Simulation summary

Hf<sub>3</sub>TiO<sub>8</sub> (space group Cmmm, #65) by DFT (PBEsol) => V/N 10.2 A^3/atom
WGe<sub>2</sub> (space group I4/mmm, #139) by DFT (PBEsol) => lattice parameter a 3.306 Å, lattice constant c 8.196 Å, theoretical density 12.20 g/cm3, average nearest-neighbour interatomic distance 2.676 Å, shortest W nearest-neighbour distance 2.692 Å, largest W–ligand distance in the first coordination shell 2.764 Å [measured: a = 3.32, c = 8.192 Å (MoSi2 type, Ge-rich limit of homogeneity range, quenched from 77 kbar synthesis, X-ray powder diffraction), density 12.1 g/cm³ (MoSi2 type, X-ray density, Ge-rich limit of homogeneity range, X-ray powder diffraction)]
cubic SrF<sub>2</sub> (space group Fm-3m, #225), (110) biaxial strain, ε = -2% by DFT (LDA) => lowest optical-branch frequency at the BZ center (negative for an imaginary mode) 239.2 cm⁻¹
cuprite Cu<sub>2</sub>O by MACE-MPA-0 (machine-learned potential) (remark: without LO-TO splitting) => highest phonon wavenumber at q = 0 (without LO–TO splitting) 596 cm⁻¹ [measured: highest zone-centre phonon 605 cm⁻¹ (cuprite, single crystal, infrared reflectance with Kramers-Kronig transformation)]